* SrCuCl4 (I4/mcm): GGA-PBEsol (remark: not the ground state; without LO-TO splitting) highest zone-center phonon 287 cm⁻¹
* In6PSb5 (C222): PET-MAD-S 1.6+D3(BJ) (machine-learned potential) (remark: without LO-TO splitting) highest zone-center phonon 286 cm⁻¹
* HfSnO (P3m1): DFT-LDA (remark: without LO-TO splitting) highest zone-center phonon 439 cm⁻¹
* MgSiO3 post-perovskite (Cmcm): r2SCAN+D3(BJ) (remark: without LO-TO splitting) highest zone-center phonon 841 cm⁻¹; vs measured: MgSiO3 (R-3): highest zone-centre phonon = 802 cm⁻¹ (powder, 293 K, Raman spectroscopy)